r²SCAN run on 4H hexagonal Ag, uniaxial ε_[0001] = -3%, ε⊥ = 0 (remark: doubtful: the k-mesh, or the interpolation on it, may be too coarse) finished: mean nearest-neighbor separation = 2.859 Å, shortest bond length from Ag to its first coordination sphere = 2.859 Å, distance from silver to the furthest atom in its first coordination sphere = 2.891 Å
r²SCAN run on Ga5CrY [P4/mmm, No. 123], spin polarisation off finished: DOS within ~0.4 eV of EF = 0.716 states/eV per atom, ΔE vs. ferromagnetic start = 852.5 meV per Cr atom
PBEsol+DMFT run on hexagonal C40 TiSi2, under 1.5 GPa finished: maximum long-time d-shell magnetic moment in the paramagnetic phase = 0.052 μ_B, highest instantaneous on-site magnetic moment of the d electrons = 1.637 μ_B, quasiparticle mass enhancement factor m*/mb = 1.094
r²SCAN run on Al3GaP4 [Amm2, No. 38] (remark: doubtful) finished: electron effective mass = 0.39 m₀
r²SCAN+D3(BJ) run on InSc3Te6 [R3m, No. 160] finished: formation energy = -1.13 eV atom⁻¹
r²SCAN run on Ge6Si5C3 [Cm], +1% uniaxial strain along [001] finished: DOS within ~0.4 eV of EF = 0.056 states/eV per atom, strain-induced change in total energy = 0.834 meV per atom, uniaxial normal stress (compression negative) = 1.678 GPa
r²SCAN run on cotunnite HfO2, uniaxial ε_[010] = +2%, ε⊥ = 0 finished: photon energy at which the absorption coefficient reaches 10 μm⁻¹ = 5.590 eV, reflectance (589 nm) = 15.80 %, n at 589 nm = 2.320, absorption index k at 589 nm = 0.000, n at 193 nm = 3.292, absorption index k at 193 nm = 0.680 [experiment: unstrained HfO2 (phase not stated): refractive index = 1.95 (infrared)]
HSE06 run on Pb2Ag2La [I4/mmm, No. 139] finished: DOS within ~0.2 eV of EF = 0.215 states/eV per atom
r²SCAN run on Hg2Zn3MgTe6 [C2, No. 5], ε_biax = -0.8% in the (001) plane finished: theoretical bandgap energy = 1.12 eV
PET-OMAD-S+D3(BJ) (machine-learned potential) run on Ga4TeSe3 [P63mc, No. 186], +1% uniaxial strain parallel to [1-100] finished: strain-induced change in total energy = 0.585 meV per atom, uniaxial normal stress (compression negative) = 0.774 GPa
r²SCAN run on V2O5 [I4/mmm, No. 139] finished: hole eff. mass (directional harmonic avg.) = 1.893 m₀
r²SCAN+D3(BJ) run on AuS2Cl [C2221, No. 20], -1% uniaxial strain parallel to [100] finished: theoretical direct gap Eg,dir = 1.149 eV
HSE06+D3(BJ) run on C20H14F4O4 [P-1, No. 2], under 1 GPa finished: volume = 9.4 Å³/atom [experiment: C20H14F4O4 (P-1) at ambient pressure: volume = 10.56 Å³/atom (203 K, diffraction)]
SevenNet-0 (machine-learned potential) run on CsCl-type HgCa finished: Hill shear modulus = 14.00 GPa, E_Hill = 37.28 GPa, single-crystal elastic constant C11 = 53.81 GPa, single-crystal elastic constant C12 = 28.43 GPa, single-crystal elastic constant C44 = 14.95 GPa, ν_VRH = 0.332
WC run on AlY3O6 [R3, No. 146], under 9 GPa finished: theoretical bandgap energy = 4.58 eV
r²SCAN+D3(BJ) run on TiSeS4 [P2/m, No. 10] finished: bulk modulus B = 40 GPa
r²SCAN run on Al4Cu2Fe [R3m, No. 160], ordered, space group R3m, 50% unlike pairs (remark: doubtful: the average over energy may be far from the value at the Fermi level itself, and can even change the other way) finished: DOS within ~0.4 eV of EF = 0.382 states/eV per atom
r²SCAN run on NiFe3 [Pm-3n, No. 223] finished: DOS within ~0.2 eV of EF = 0.677 states/eV per atom, spin polarization near EF = -62.67 %, highest spin moment of any atom = 2.849 μ_B
r²SCAN run on Ga5Al3Ca2 [Amm2, No. 38], (010) in-plane biaxial strain of +3%, no out-of-plane cell relaxation finished: mean nearest-neighbor separation = 2.762 Å, shortest bond length from Ga to its first coordination sphere = 2.560 Å, distance from gallium to the furthest atom in its first coordination sphere = 2.664 Å
r²SCAN run on Zr2N2Te [Immm], +2% biaxial strain in the (001) plane finished: volume = 20.2 Å³/atom
LDA run on BiInCs2I6 [Fm-3m, No. 225], ε_biax = -1.5% in the (111) plane finished: strain-induced change in total energy = 1.091 meV per atom, mean in-plane normal stress in the tension-positive convention = -0.288 GPa
LAK run on Zr3Ir [Pm-3n], on the lattice of Nb3Ir finished: DOS within ~0.2 eV of EF = 1.060 states/eV per atom
r²SCAN run on SrIrGe3 [I4mm], +0.75% uniaxial strain along [110] finished: DOS within ~0.2 eV of EF = 0.324 states/eV per atom, strain-induced change in total energy = 0.346 meV per atom, uniaxial normal stress (compression negative) = 0.794 GPa
vdW-DF2 run on CdO [Fm-3m, No. 225] finished: Debye temperature ΘD from the average sound velocity = 329.7 K [experiment: Debye temperature = 255 K (NaCl structure, diffraction, neutral-atom scattering factors, X-ray Debye-Waller factors)]